PET-MAD-S 1.6+D3(BJ) (machine-learned potential) predicts that KrF3 (P21/c) (at 1 GPa) has a cell volume per atom of 15.7 Å^3/atom.

B3PW91 predicts that Ga3In4P6Sb (R3m) has a calculated VBM–CBM gap of 0.74 eV.

r2SCAN predicts that rutile TaO2 (P42/mnm) (+1.5% uniaxial strain along [100]) has a calculated VBM–CBM gap of 0.00 eV. As measured, TaO2 (P42/mnm) has a band gap of 0.3 eV (film, spectroscopic ellipsometry).

WC gives ZnPb3Se2Te2 (Pmm2) (remark: doubtful) an orientationally averaged effective hole mass (harmonic average) of 0.173 m_e.

PBEsol predicts that UWN4 (P4/mmm) (+1% biaxial strain in the (001) plane) (remark: without LO-TO splitting) has a maximum zone-center phonon frequency (no LO-TO splitting) of 720 cm^-1.

PBEsol gives Mn2V6Ti (C2/m) (remark: without LO-TO splitting) a maximum zone-center phonon frequency (no LO-TO splitting) of 328 cm^-1.

EAM (force field) gives Cu2Ni8Fe (C2/m) a cell volume per atom of 11.1 Å^3/atom.

SevenNet-l3i5 (machine-learned potential) predicts that Mg4Ir8Al3Si (Pm-3m) has a lowest optical phonon frequency at Γ (imaginary shown as negative) of 83.37 cm^-1.

r2SCAN predicts that Zn2Ag2Sr3P4 (P-3m1) ((10-10) plane strained biaxially by +2.4%, remaining dimensions unchanged) has an average nearest-neighbor distance of 2.682 Å, a smallest first-neighbour distance of silver of 2.499 Å and a largest Ag–ligand distance in the first coordination shell of 2.510 Å.

HSE06 predicts that InCd2SbO6 (R3) (+2.25% [0001] uniaxial strain) has a calculated VBM–CBM gap of 2.30 eV.

SevenNet-l3i5 (machine-learned potential) predicts that Tl4O5Te (I4/m) has an enthalpy of formation of -0.85 eV atom⁻¹.

PBEsol gives Cu3Ca3As2Sb (P-62m) a lowest optical phonon frequency at Γ (imaginary shown as negative) of 73.23 cm^-1.